| formula | symmetry | case | functional | remark | result | measured |
|---|---|---|---|---|---|---|
| Zn₆S₅Se | Pmm2 | - | B1WC | - | calculated min. direct gap 2.811 eV | - |
| Pb2TiSiO6 | P4/mmm | - | PBEsol | doubtful | average electron effective mass 0.60 m0 | - |
| SnCdS₂ | C2/m | biaxial ε_∥ = -2.4%, (001) plane | r2SCAN | - | strain-induced change in total energy 9.835 meV atom⁻¹; ⟨σ_∥⟩ (tension positive) -2.991 GPa | - |
| Co3InN | Pm-3m | - | PBEsol+DMFT | - | maximum PM-phase persistent d-shell moment 0.568 Bohr magnetons; largest unscreened (instantaneous) d-shell local moment 1.497 Bohr magnetons; quasiparticle mass enhancement 2.163 | - |
| ordered Mg₀.₃₇₅Hg₀.₁₂₅Zn₀.₅Te | P3m1 | - | PBEsol | - | Debye temperature derived from elastic moduli 184.9 K | - |
| AsTaO₄ | I4₁/a | - | LDA | doubtful: it includes the strain energy of another functional's geometry | formation energy -2.27 eV atom⁻¹ | - |
| CuNiTe | F-43m | - | vdW-DF3-opt1 | - | electronic DOS in a window of about ±0.2 eV centered on the Fermi energy 0.522 states/eV per atom; mean Fermi speed 5.888 10⁵ m/s | - |
| PdSiS₃ | C2/m | ε_[010] = -1.5%, uniaxial | rVV10 | without LO-TO splitting | maximum zone-center phonon frequency (no LO-TO splitting) 543 cm-1 | - |
| BaTiAs2 | P63/mmc | +3.6% biaxial strain in the (0001) plane | PBEsol | - | lowest optical phonon frequency at Γ (imaginary shown as negative) 66.04 cm-1 | - |
| NbTaGe | I4mm | in the unit cell of TaNbSn | HSE06 | - | electronic DOS in a window of about ±0.2 eV centered on the Fermi energy 0.338 states/eV per atom; mean Fermi speed 6.145 10⁵ m/s | - |
| AlAg₅ | P4/mmm | at 3 GPa | PBEsol | without LO-TO splitting | maximum zone-center phonon frequency (no LO-TO splitting) 265 cm-1 | - |
| Zn₂CdS₃ | I-4m2 | biaxial ε_∥ = +2.25%, (001) plane | AM05+U | - | calculated energy band gap 1.80 eV | - |
| CaGe₃S₄ | Pm | biaxial ε_∥ = +2.4%, (010) plane | r2SCANh | - | calculated min. direct gap 1.218 eV | - |
| Sc₄S₃O₅ | Cm | - | r2SCAN | - | average distance between each O atom and its closest neighbour 1.878 Å; average distance between each S atom and its closest neighbour 1.996 Å | - |
| SnCuAu₄ | Cmmm | - | SCAN+rVV10 | - | electronic DOS in a window of about ±0.2 eV centered on the Fermi energy 0.296 states/eV per atom | - |
| Al₂In₂NP₃ | Amm2 | biaxial ε_∥ = -3%, (001) plane | GFN1-xTB (tight binding) | - | strain-induced change in total energy 10.08 meV atom⁻¹; ⟨σ_∥⟩ (tension positive) -2.548 GPa | - |
| Sc₄C₂SbAs | P-6m2 | - | optB88-vdW | - | volume per atom 17.3 A^3/atom | - |
| 2H-silicon | - | - | PET-OMat-S (machine-learned potential) | without LO-TO splitting | maximum zone-center phonon frequency (no LO-TO splitting) 506 cm-1 | highest zone-centre phonon 516 cm⁻¹ (4-layer polytype, powder, Raman at room temperature) |
| SrBr₃ | P-1 | - | PBEsol | without LO-TO splitting | maximum zone-center phonon frequency (no LO-TO splitting) 213 cm-1 | - |
| AlZnPSe | R3m | - | PBEsol | - | formation energy -0.61 eV atom⁻¹ | - |
| Y2ZrIn2 | Immm | - | LDA | - | calculated energy band gap 0.00 eV | - |
| CuIrBa₂ | Amm2 | - | HSE06 | doubtful: it includes the strain energy of another functional's geometry | formation energy -0.07 eV atom⁻¹ | - |
| ZnRbAs | P6₃/mmc | - | HSE06 | - | mass density 4.322 g/cm³; mean nearest-neighbour (NN) spacing 2.872 Å; cell parameter a 4.262 Å; c-axis length 11.03 Å; average nearest-neighbor distance at the 12-coordinate Rb site 3.696 Å | - |
| anti-rutile dititanium nitride | - | biaxial ε_∥ = -3%, (110) plane | PBEsol | - | volume per atom 11.5 A^3/atom | unstrained Ti2N (P42/mnm): volume 12.37 Å³/atom (diffraction) |
| BVO₄ | I4₁/amd | - | PET-MAD-S 1.6 (machine-learned potential) | - | lowest optical phonon frequency at Γ (imaginary shown as negative) 172.0 cm-1; lattice thermal conductivity (κ_xx + κ_yy + κ_zz)/3 at 300 K 36.74 W/m·K; in-plane (⊥ c) lattice thermal conductivity at 300 K 31.98 W/m·K; κ_ph ∥ c at 300 K 46.26 W/m·K; isotropic average of the lattice thermal conductivity tensor at 300 K in the absence of isotopic disorder 36.98 W/m·K | - |
| Co₆Rh₃Pd | Amm2 | - | PBEsol | - | alloy formation enthalpy from the I4/mmm parent compounds Rh₂Co₃ and Pd₂Co₃ 21.65 meV atom⁻¹; Poisson's ratio (Hill) 0.290; polycrystalline P-wave velocity 6.086 km s⁻¹; v_t (polycrystal) 3.309 km s⁻¹; Debye temperature derived from elastic moduli 481.7 K | - |
| Sn3Ge4C | P3m1 | at 6 GPa | rev-vdW-DF2 | - | electronic DOS in a window of about ±0.2 eV centered on the Fermi energy 0.102 states/eV per atom | - |
| HfCuZn | P-6m2 | - | MS0 | - | formation energy -0.23 eV atom⁻¹ | - |
| SnCaNa₂STe₃ | Cm | biaxial ε_∥ = +3%, (100) plane | PBEsol | - | lowest optical phonon frequency at Γ (imaginary shown as negative) 25.17 cm-1 | - |
| YNi3ZnAl | P2/m | - | MACE-MPA-0 (machine-learned potential) | - | lowest optical phonon frequency at Γ (imaginary shown as negative) 89.51 cm-1 | - |
| CuInS₂ | P3m1 | in the unit cell of YCuS₂ | DD-RSH-CAM | - | calculated min. direct gap 1.383 eV | unstrained CuInS2 (chalcopyrite, I-42d): band gap 1.5 eV |
| Al₂Li | Fm-3m | - | r2SCAN | - | formation energy 0.23 eV atom⁻¹ | - |